Computed values

SOGGA run on Ta-Al-Co-Ni compound TaAlCo3Ni (space group R3m, #160) (remark: doubtful: it includes the strain energy of another functional's geometry) finished: formation enthalpy = -0.29 eV atom⁻¹
PBEsol run on CsCl-type NiHf finished: formation enthalpy = -0.43 eV atom⁻¹; vs lab value: NiHf (Cmcm): formation enthalpy = -96.6 kJ/mol (298 K, direct synthesis calorimetry)
r²SCAN run on BaMgAg2Ta2O8 (space group P-3, #147) finished: formation enthalpy = -2.49 eV atom⁻¹
PBEsol run on Nb-Mn-Al compound NbMnAl (space group P6_3/mmc, #194) finished: formation enthalpy = -0.17 eV atom⁻¹
RPA@PBEsol run on L12 VIr3 (remark: doubtful: it includes the strain energy of another functional's geometry) finished: formation enthalpy = -0.50 eV atom⁻¹
LAK run on La2Au3Al4Ge (lanthanum gold aluminum germanide) (space group P-4m2, #115) (remark: doubtful: it includes the strain energy of another functional's geometry) finished: formation enthalpy = -0.72 eV atom⁻¹
PBEsol run on Pd-Ga compound Pd2Ga (space group C2/m, #12) finished: formation enthalpy = -0.61 eV atom⁻¹; vs lab value: Pd2Ga (Pnma): formation enthalpy = -0.6675 eV/atom (powder, direct synthesis calorimetry)
r2SCAN+D4 run on Hg4Se3S (space group Cm) (remark: doubtful: it includes the strain energy of another functional's geometry) finished: formation enthalpy = -0.21 eV atom⁻¹
PBEsol run on Ta-Nb-Mn compound TaNb2Mn3 (space group I4/mmm, #139) finished: formation enthalpy = -0.20 eV atom⁻¹
PBEsol run on Pt3AuSb8 (platinum gold antimonide) (space group R-3, #148) finished: formation enthalpy = -0.40 eV atom⁻¹
optPBE-vdW run on Hg2MgSTe2 (space group I-4m2) finished: formation enthalpy = -0.35 eV atom⁻¹
MS1 run on Zn2P2O7 (space group P21/c) (remark: doubtful: it includes the strain energy of another functional's geometry) finished: formation enthalpy = -2.04 eV atom⁻¹; vs lab value: Zn2P2O7 (C2/c): formation enthalpy = -600 kcal/mol, or -2.365 eV/atom (single crystal, 298.15 K)